hcp Cd, at 2 GPa / r2SCAN / density of states within about 0.2 eV of the Fermi level 0.248 states/eV per atom
B2AlNP2 in Imm2, no. 44 / revPBE+D3(BJ) / density of states within about 0.2 eV of the Fermi level 0.120 states/eV per atom
body-centered tetragonal In, -2.4% uniaxial strain along [100] / PBEsol / density of states within about 0.2 eV of the Fermi level 0.436 states/eV per atom / mean Fermi velocity 14.99 10⁵ m/s / Drude plasma energy (mean over directions) 10.83 eV / resistivity times mean free path, ρλ (mean over directions) 6.929 10⁻¹⁶ Ω m²; vs observed: unstrained In (I4/mmm): plasma energy = 10.9 eV (unrestricted Drude plus two-Lorentz fit)
NiCoSi2 in P4/mmm, no. 123, on the lattice of RuCoSi2 / LDA / density of states within about 0.2 eV of the Fermi level 0.620 states/eV per atom / mean Fermi velocity 3.834 10⁵ m/s
ZrAgCuAl in P4mm, no. 99 / PBE / density of states within about 0.2 eV of the Fermi level 0.643 states/eV per atom / mean Fermi velocity 4.370 10⁵ m/s
WV2Ru in Fm-3m, no. 225 / r2SCAN / density of states within about 0.2 eV of the Fermi level 0.425 states/eV per atom / mean Fermi velocity 3.168 10⁵ m/s
kotulskite (PdTe) in P63/mmc, -1.2% uniaxial strain along [0001] / PBEsol+SOC / density of states within about 0.2 eV of the Fermi level 0.504 states/eV per atom / mean Fermi velocity 5.514 10⁵ m/s
TiWIrAl in F-43m, no. 216 / r2SCAN / density of states within about 0.2 eV of the Fermi level 1.013 states/eV per atom / mean Fermi velocity 3.214 10⁵ m/s / shear modulus (Hill average) 83.83 GPa / Young's modulus (Hill average) 223.6 GPa / elastic constant C11 295.4 GPa / elastic constant C12 188.1 GPa
Zr2Ag in I4/mmm, -0.75% biaxial strain in the (001) plane / LDA (VWN) / density of states within about 0.2 eV of the Fermi level 0.679 states/eV per atom / mean Fermi velocity 4.046 10⁵ m/s
AlB2-type TaB2 in P6/mmm, at 3 GPa / PBEsol / density of states within about 0.2 eV of the Fermi level 0.330 states/eV per atom / mean Fermi velocity 8.901 10⁵ m/s / shear modulus (Hill average) 222.3 GPa / Young's modulus (Hill average) 545.2 GPa / elastic constant C11 654.6 GPa / elastic constant C12 149.1 GPa; vs observed: TaB2 (P6/mmm) at ambient pressure: shear modulus = 228 GPa (powder), Young's modulus = 551 GPa
ZrHfCN in P4/mmm, no. 123, on the lattice of TiHfCN / PBE+SOC / density of states within about 0.2 eV of the Fermi level 0.217 states/eV per atom / mean Fermi velocity 8.843 10⁵ m/s
fluorite-type LuH2 in Fm-3m, no. 225, at 8 GPa / r2SCAN / density of states within about 0.2 eV of the Fermi level 0.172 states/eV per atom / mean Fermi velocity 7.874 10⁵ m/s / Drude plasma energy (mean over directions) 5.456 eV / resistivity times mean free path, ρλ (mean over directions) 13.28 10⁻¹⁶ Ω m²
AlB2-type TiB2 in P6/mmm, no. 191, +2% biaxial strain in the (0001) plane, other dimensions held / WC / density of states within about 0.2 eV of the Fermi level 0.131 states/eV per atom
BaRu2P2 in I4/mmm, no. 139 / LDA (VWN) / density of states within about 0.2 eV of the Fermi level 0.323 states/eV per atom
L21 YPd2In, on the lattice of YAu2In / r2SCAN / density of states within about 0.2 eV of the Fermi level 0.494 states/eV per atom / mean Fermi velocity 7.051 10⁵ m/s
BePd in Pm-3m, on the lattice of BeNi / WC / density of states within about 0.2 eV of the Fermi level 0.272 states/eV per atom / mean Fermi velocity 7.040 10⁵ m/s
TaSi2 in P6222, no. 180, on the lattice of CrSi2 / PBE / density of states within about 0.2 eV of the Fermi level 0.354 states/eV per atom
Hf2TaC3 in P-3m1, no. 164 / LDA / density of states within about 0.2 eV of the Fermi level 0.231 states/eV per atom / shear modulus (Hill average) 221.2 GPa / Young's modulus (Hill average) 531.7 GPa / elastic constant C11 581.5 GPa / elastic constant C12 142.6 GPa / elastic constant C13 167.3 GPa
hcp Re in P63/mmc, no. 194, +2.4% biaxial strain in the (0001) plane / PBEsol / density of states within about 0.2 eV of the Fermi level 0.921 states/eV per atom / Drude plasma energy (mean over directions) 7.210 eV / Drude plasma energy (in the basal plane) 6.645 eV / Drude plasma energy (along c) 8.223 eV / resistivity times mean free path, ρλ (mean over directions) 5.935 10⁻¹⁶ Ω m² / resistivity times mean free path, ρλ (in the basal plane) 6.753 10⁻¹⁶ Ω m²
NiCuAl in P3m1, no. 156 / PBE / density of states within about 0.2 eV of the Fermi level 0.538 states/eV per atom / mean Fermi velocity 4.876 10⁵ m/s
LaAlGe in I41md, +2.4% biaxial strain in the (001) plane / PBEsol / density of states within about 0.2 eV of the Fermi level 0.252 states/eV per atom / Drude plasma energy (in the basal plane) 1.713 eV / resistivity times mean free path, ρλ (in the basal plane) 73.22 10⁻¹⁶ Ω m² / energy relative to the unstrained cell 10.50 meV/atom / mean in-plane stress, positive in tension 2.861 GPa
TiTa2NbN4 in I-4m2, no. 119, on the lattice of TiTa2NbC4 / PBEsol / density of states within about 0.2 eV of the Fermi level 0.473 states/eV per atom
TaTiMoP3 in P3m1, no. 156 / PBE / density of states within about 0.2 eV of the Fermi level 0.408 states/eV per atom
A15 V3Si in Pm-3n, no. 223 / AM05 / density of states within about 0.2 eV of the Fermi level 1.474 states/eV per atom